Within LDA, Sn₂Ni₂CuAg₃ (space group Pm) ((001)-plane biaxial strain: +1%) is found to have a calculated band gap of 0.00 eV.
TiHfPb₂O₆ (space group P4/mmm) (at a pressure of 5 GPa) was studied in r2SCAN, where its calculated band gap equals 1.98 eV.
GeSn2N4 (space group P21/m) was studied in HSE06@PBE, where its calculated band gap equals 1.56 eV.
Within RPBE, AlZnCuMn (space group P4mm) (at a pressure of 8 GPa) is found to have a calculated band gap of 0.00 eV.
CrB-type NiB was studied in r2SCAN+rVV10, where its calculated band gap equals 0.00 eV. In the lab, it shows a band gap of 0 eV (metallic, no gap).
wurtzite BN ([1-100] axis strained uniaxially by +2%) was studied in LDA, where its calculated band gap equals 4.90 eV. Measurements on unstrained BN (hexagonal (α-BN), P63/mmc) find a band gap of 6.0 eV (approximate).
Within PBEsol, Al₈Co₄Sc (space group I4/mmm) ((110)-plane biaxial strain: -1.6%) is found to have a calculated band gap of 0.00 eV.
SnCsIBr₂ perovskite (space group P4/mmm) ([110] axis strained uniaxially by -2%) was studied in LDA, where its calculated band gap equals 0.25 eV. When unstrained SnCsIBr2 (phase not stated) is measured, the optical gap is 1.65 eV (Tauc plot).
Within r2SCAN+rVV10, Al₃ScO₆ (space group Cm) ((100)-plane biaxial strain: +1%) is found to have a calculated band gap of 4.98 eV.
Within LDA, HfTaNb4N6 (space group P3m1) is found to have a calculated band gap of 0.00 eV.
MoNbTa₂P₄ (space group P3m1) ((0001)-plane biaxial strain: +1.5%) was studied in PBEsol, where its calculated band gap equals 0.00 eV.
A nanosheet of MoWS₄ (+2.25% equibiaxial in-plane strain) was studied in HSE06, where its calculated band gap equals 1.96 eV.
HfO2 (space group P42/nmc) (+1% uniaxial strain along [001], other dimensions held) was studied in HSE06@PBE, where its calculated band gap equals 6.49 eV. Experiment gives HfO2 (phase not stated) a band gap of 6.0 eV (gate dielectric).
BiAl₂Ni₆Sb (space group Pmm2) (using the Ni₆In₂BiSb cell parameters) was studied in SCAN, where its calculated band gap equals 0.00 eV.
Within PBE, Ga₃Au (space group Amm2) (ε_biax = +4.5% in the (001) plane, all other strains zero) is found to have a calculated band gap of 0.00 eV.
Mo2Si5C7 (space group R3m) (+3% biaxial strain in the (0001) plane) was studied in GFN1-xTB (tight binding), where its calculated band gap equals 0.00 eV.
Within PBE, InLiS₂ (space group P3m1) is found to have a calculated band gap of 0.00 eV. As measured, InLiS2 (orthorhombic, Pna21) has a band gap of 3.57 eV (direct).
Cd5SnS2Se4 (space group P3m1) was studied in PBEsol, where its calculated band gap equals 0.60 eV.
Within PBEsol, ZnTlY₃P₄ (space group P-43m) (ε_biax = +1.6% in the (001) plane, all other strains zero) is found to have a calculated band gap of 1.04 eV.
LiHgP (space group F-43m) was studied in LDA (VWN)+SOC (remark: doubtful: so small a gap may close between the k-points), where its calculated band gap equals 0.04 eV.
PbGeSSe (space group Pmm2) was studied in revPBE, where its calculated band gap equals 0.00 eV.
Within AM05, Sn₂Ge₃SiN₈ (space group C2/m) ([100] axis strained uniaxially by +0.8%) is found to have a calculated band gap of 0.92 eV.
Within AM05, ZnMgO₂ (space group P3m1) (at a pressure of 10 GPa) is found to have a calculated band gap of 1.95 eV. When ZnMgO2 (alloy, P63mc) is measured, the band gap is 4.5 eV (film).
zinc blende CdTe ([001] axis strained uniaxially by +1.6%) was studied in HSE06, where its calculated band gap equals 1.42 eV. In experiments on unstrained CdTe (cubic, F-43m), the band gap is 1.45 eV.